DFT results

formula & symmetry & system & functional & remark & result & observed \\
\hline
HfZrTi$_4$N$_6$ & C2, #5 & under +1.12% shear between [001] and [010] & PET-OMat-S (machine-learned potential) & - & energy relative to the unstrained cell 0.552 meV/atom; shear stress 1.524 GPa & - \\
CaCd2P2 & P-3m1 & -1.6% uniaxial strain along [11-20] & PBEsol & doubtful & mean electronic relative permittivity 12.08; long-wavelength refractive index (mean over directions) 3.476 & - \\
MgZr$_2$As$_3$Cl & P4/mmm, #123 & - & r²SCAN & - & formation energy -1.14 eV/atom & - \\
ZrVSi$_2$ & Pmmm, #47 & - & PBEsol & doubtful: it includes the strain energy of another functional's geometry & formation energy -0.40 eV/atom & - \\
Pb6SnS7 & R-3m & at 4.5 GPa & HSE06 & - & theoretical band gap 0.45 eV & - \\
GaBP2 & P-4m2 & at 5 GPa & PBE & - & theoretical band gap 0.20 eV & - \\
Sb$_2$Te$_3$ & - & isolated sheet & PBEsol & - & mean distance to the nearest neighbour 3.005 Å; height between the outermost atoms 7.336 Å; lattice constant a 4.221 Å; mean distance from the Sb site to its 6 nearest neighbours 3.052 Å & - \\
MgZnO$_2$ & R$\bar{3}$m, #166 & ε$_{biax}$ = -1% in the (0001) plane & CHGNet 0.3.0 (machine-learned potential) & - & energy relative to the unstrained cell 1.804 meV/atom; mean in-plane stress, positive in tension -2.910 GPa & - \\
TaAl$_5$ & R$\bar{3}$c, #167 & uniaxial strain ∥ [0001]: +1.5% & PBE & - & volume 16.4 Å³/atom & - \\
Hf$_2$ZrNbO$_8$ & Pmm2, #25 & ε$_{biax}$ = +1% in the (001) plane & PBEsol & - & volume 10.9 Å³/atom & - \\
PbSiGe$_2$ & R3m, #160 & ε = -3% along [1$\bar{1}$00], all other strain components zero & PBEsol & - & theoretical band gap 0.00 eV & - \\
K4CdAs2 & R-3m & - & PBEsol & - & shear modulus (Hill average) 7.82 GPa; Young's modulus (Hill average) 20.17 GPa; elastic constant C11 28.67 GPa; elastic constant C12 9.33 GPa; elastic constant C13 7.50 GPa & - \\
In$_5$BSbPAs$_4$ & Pm, #6 & - & SCAN & doubtful: it includes the strain energy of another functional's geometry & formation energy -0.06 eV/atom & - \\
K$_3$Cu$_3$As$_2$ & R$\bar{3}$m, #166 & ε$_{biax}$ = -1.5% in the (0001) plane & r²SCAN & - & volume 24.0 Å³/atom & - \\
CrNiSe$_2$ & P$\bar{3}$m1, #164 & under 7.5 GPa & PBEsol & - & density of states within about 0.2 eV of the Fermi level 0.583 states/eV per atom; mean Fermi velocity 3.381 10⁵ m/s; spin polarisation near the Fermi level 54.18 %; largest spin moment on one atom 2.551 μB & - \\
BiAlO3 & R32 & - & PBE & - & lowest optical phonon at the zone centre (negative if imaginary) 72.44 cm⁻¹ & - \\
cubic SrHfO$_3$ & Pm$\bar{3}$m, #221 & - & HSE06@PBE & - & theoretical smallest direct gap 5.862 eV & SrHfO3 (Pnma): band gap = 6.1 eV (film, spectroscopic ellipsometry) \\
BN & P6$_3$/mmc, #194 & ε$_{biax}$ = +2% in the (0001) plane & GW (G₀W₀@PBE) & - & theoretical band gap 5.04 eV & unstrained BN (hexagonal, P63/mmc): band gap = 6.4 eV (approximate) \\
trigonal Te & - & uniaxial strain ∥ [1$\bar{1}$00]: -1.5% & PBE+D3(BJ) & - & volume 31.8 Å³/atom & unstrained Te (P3121): volume = 33.99 Å³/atom (diffraction) \\
CdHgTe2 & Cm & Cm order with 39% unlike pairs & PBE & doubtful: it includes the strain energy of another functional's geometry & formation energy -0.29 eV/atom & - \\
ZrTiN2 & P4/mmm & - & r²SCAN & - & volume 11.0 Å³/atom & - \\
GeInSbS4 & I-4m2 & - & PBEsol & - & volume 21.7 Å³/atom & - \\
Hf$_2$TiGeO$_8$ & P2/m, #10 & keeping the Hf$_2$SnGeO$_8$ lattice & PBEsol & - & lowest optical phonon at the zone centre (negative if imaginary) -220.7 cm⁻¹; mean electronic relative permittivity 5.541; long-wavelength refractive index (mean over directions) 2.354 & - \\
NaCrSe2 & C2/m & at 2 GPa & PBE & not the ground state & lattice constant a 6.379 Å; lattice constant b 3.734 Å; lattice constant c 7.135 Å; density 4.781 g/cm³; mean distance to the nearest neighbour 2.646 Å; shortest distance from Na to its first shell of neighbours 2.938 Å & - \\
TiMo$_2$NiSi$_4$ & Pm, #6 & - & SevenNet-0 (machine-learned potential) & doubtful: it relaxed to a cell whose proportions differ from the given one's by over 8% & bulk modulus 176 GPa & - \\
B4 MgO & - & under 1.5 GPa & PW91 & - & volume 11.2 Å³/atom & MgO (Fm-3m) at ambient pressure: volume = 9.34 Å³/atom (296 K, diffraction) \\
TaNb3CN3 & Pmm2 & -0.5% uniaxial strain along [001] & PBE & - & density of states within about 0.2 eV of the Fermi level 0.368 states/eV per atom; energy relative to the unstrained cell 0.358 meV/atom; uniaxial stress, positive in tension -2.322 GPa & - \\
Ni2AlO4 & I41/amd & - & PBE & not the ground state & magnetic moment 0.00 μB/atom & - \\
BeZnSeTe & P3m1 & +3% biaxial strain in the (0001) plane, other dimensions held & HSE06@PBE & - & theoretical band gap 2.06 eV & - \\
zinc-blende MgSe & - & - & r²SCAN & without LO-TO splitting & highest zone-center phonon 274 cm-1 & - \\
Si$_5$GeN$_8$ & Pm, #6 & uniaxial strain ∥ [100]: +0.75% & PBEsol & - & volume 10.8 Å³/atom & - \\
YCl & - & sheet, +2.4% biaxial strain in its plane & rSCAN & - & work function 4.34 eV & - \\